According to r²SCAN, hexagonal Mn$_2$AlC (P6$_3$/mmc) has a magnetic moment of 0.0 μ_B/atom.

At the r2SCAN+rVV10 level, BiRhTe (P213) shows a G of 61 GPa and a Young's modulus of elasticity of 155 GPa.

At the r²SCAN level, orthorhombic Sc$_3$Rh$_2$Ge$_3$ (Cmcm) shows a G of 48 GPa and a Young's modulus of elasticity of 129 GPa.

According to r2SCAN+rVV10, tetragonal ordered Mg$_{0.2}$Zn$_{0.8}$Se (I$\bar{4}$) has a magnetic moment of 0.0 μ_B/atom.

According to r²SCAN, rhombohedral LuBiO$_3$ (R3c) has a computed Kane parameter E$_p$ for the transition across the lowest direct bandgap of 1.52 eV.

At the Boltzmann equation in r2SCAN, with Hf's mass set to 118.7 level, rhombohedral CaHf(BO$_3$)$_2$ (R$\bar{3}$) (temperature: 300, mass of: Hf, mass: 118.7) shows a wave-like tunneling fraction of the lattice thermal conductivity at 300 K from the Boltzmann transport equation in r2SCAN with the mass of one element altered of 3.67 %, a four-phonon scattering fraction for heat-carrying modes at 300 K from the Boltzmann transport equation with r2SCAN and an altered atomic mass for one element of 4.6 %, a phonon MFP at 50% κ$_L$ accumulation at 300 K from the r2SCAN BTE with the atomic mass of one element modified of 28.1 nm, an a-axis lattice thermal conductivity κ$_{lat}$ at 300 K with mass substitution on one element (r2SCAN, phonon BTE) of 8.44 W m⁻¹ K⁻¹, a κ$_L$ along b at 300 K (r2SCAN, phonon BTE, modified mass for one element) of 8.44 W m⁻¹ K⁻¹ and a lattice thermal conductivity along the c axis at 300 K (BTE, r2SCAN, one element's mass modified) of 5.07 W m⁻¹ K⁻¹.

At the r2SCAN+rVV10 level, Sn3Te4 (Pm-3m) shows a G of 12 GPa and a Young's modulus of elasticity of 34 GPa.

At the HSEsol level, orthorhombic BaZn$_2$O$_3$ (Cmc2$_1$) shows a computed band-gap energy of 3.5 eV.

According to r2SCAN+U, MnInTeO6 (Pc) (remark: without scattering by spins) has a BTE-calculated LTC along the a axis at 300 K using r2SCAN+U of 6.58 W m⁻¹ K⁻¹, a b-axis κ$_L$ at 300 K from the phonon BTE with r2SCAN+U of 6.36 W m⁻¹ K⁻¹, a c-axis lattice thermal conductivity at 300 K from the Boltzmann transport equation with r2SCAN+U of 8.81 W m⁻¹ K⁻¹, a largest eigenvalue of κ$_{lat}$ (r2SCAN+U, phonon BTE, T = 300 K) of 8.95 W m⁻¹ K⁻¹ and a r2SCAN+U BTE mean phonon thermal conductivity at 300 K neglecting phonon-isotope scattering of 7.30 W m⁻¹ K⁻¹.

According to Boltzmann equation in r2SCAN+U, rhombohedral CuGeO$_3$ (copper germanate) (R$\bar{3}$) (remark: without scattering by spins) has a lattice thermal conductivity anisotropy κ$_{max}$/κ$_{min}$ at 300 K (r2SCAN+U, BTE) of 1.25, a lowest directional κ$_L$ at 300 K (r²SCAN+U) of 3.04 W m⁻¹ K⁻¹ and an average lattice thermal conductivity at 300 K from the Boltzmann transport equation with r2SCAN+U of 3.30 W m⁻¹ K⁻¹.

At the full matrix elements in PBEsol, on HSE06's bands level, spinel magnesium scandium selenide shows a mobility of electrons from a full-matrix-element calculation of 78 cm²/(V s).

According to an independent-particle absorption spectrum (r2SCAN+rVV10, shifted to HSE06's gap), monoclinic Zn$_2$Sn$_2$As$_3$P (C2) (gap: HSE06, wavelength: 589, thickness: 500) has a computed blueshift of the optical absorption onset from the electronic band gap of 0.08 eV, an index of refraction n for 589 nm light of 4.14 and a birefringence at 589 nm of 0.120.

According to Ziman's formula (on r2SCAN's electron-phonon coupling, with PBEsol's spin-orbit correction), hexagonal Hf$_3$SiN$_2$ (P6$_3$/mmc) (spin-orbit: if heavy) has a phonon-limited TCR at 300 K (r2SCAN, including any SOC correction) of 0.395 % per K.

At the r²SCAN level, a (001)-oriented scheelite-type calcium molybdate surface shows a VBM depth below vacuum of 7.7 eV.

According to anisotropic Eliashberg theory in r2SCAN, rhombohedral ordered Zr$_{0.75}$Ti$_{0.25}$N (R$\bar{3}$m) has a T$_c$ (anisotropic Eliashberg, r2SCAN, any SOC correction included) of 13.4 K.

According to r²SCAN, ErFe2Al (Pmma) (remark: 4f moments left out; the magnetic order is undecided) has a maximum atomic magnetic moment μ$_{max}$ of 2.46 μB, a magnetization of 0.73 T, an abs(P(E$_F$)) of 14 % and an E(lowest non-FM order) − E(FM) of 3 meV per magnetic atom.

At the r2SCAN+U level, the (01-12) surface of Bi2FeGaO6 (R3) shows a surface energy of 0.8 J m-2.

At the r²SCAN level, BaLa2O2 (I4/mmm) shows a bandwidth of hyperbolic dispersion of 0.00 eV, a chroma C* of 22, a L* of 60.5, an a* (redness/greenness) of -1, a b* (yellowness/blueness) of 22 and a lowest plasma energy ħω_p over all polarisations of 0.52 eV.

When Ni2MnGa (phase not stated) is measured, the band gap is 0 eV (metallic, no gap). At the r²SCAN level, tetragonal Ni$_2$MnGa (I4/mmm) shows a computed band-gap energy of 0.0 eV.

At the r2SCAN's bands fitted to HSE06's (with spin-orbit coupling) level, tetragonal BeGeP$_2$ (I$\bar{4}$2d) shows a HSE06+SOC band gap of the bands used of 1.57 eV.

According to r2SCANh, monoclinic Ca$_7$W$_4$O$_{19}$ (C2/m) has a magnetic moment of 0.0 μ_B/atom.

According to r²SCAN, a (102)-oriented tetragonal HgAl$_2$S$_4$ surface (I$\bar{4}$) has a surface energy of 0.6 J m-2.

At the r2SCAN+U level, monoclinic CsO$_3$ (cesium ozonide) (P2$_1$/c) shows a ΔH$_f$ of -0.8 eV per atom.

At the HSE level, Mg4Te3S (P-4m2) shows a computed band-gap energy of 3.0 eV.

At the linear response in r2SCAN level, monoclinic Pr$_2$Er$_3$Se$_6$ (C2/m) shows a λ$_{ep}$ of 0.41.

At the r²SCAN level, a (114)-oriented tetragonal Sr$_2$Pd$_4$As$_3$ surface (I$\bar{4}$m2) shows an electron work function of 3.9 eV.

According to r2SCANh, tetragonal Hg$_2$GeSiP$_4$ (I$\bar{4}$) has a static relative permittivity of 16.

At the r2SCAN with the coupling to phonons level, orthorhombic Pr$_2$Pt$_4$Al$_3$ (Cmce) shows a r2SCAN Sommerfeld coefficient of 15.75 mJ/(mol K²).

At the r²SCAN level, a (110)-oriented orthorhombic Zn$_3$Ti$_2$O$_7$ surface (Cmc2$_1$) shows a surface energy of 1.1 J m-2.

According to r²SCAN, tetragonal Pr$_2$Ni$_2$In (P4/mbm) (remark: 4f moments left out) has a magnetic moment of 0.0 μ_B/atom.

According to HSE, tetragonal ordered Sc$_{0.25}$Al$_{0.75}$N (I$\bar{4}$2m) has an atomic volume of 11 Å3/atom.

When BaPbO3 (Imma) is measured, the volume is 15.44 Å³/atom (diffraction). According to HSEsol, orthorhombic BaPbO$_3$ (barium metaplumbate) (Imma) has an atomic volume of 15 Å3/atom.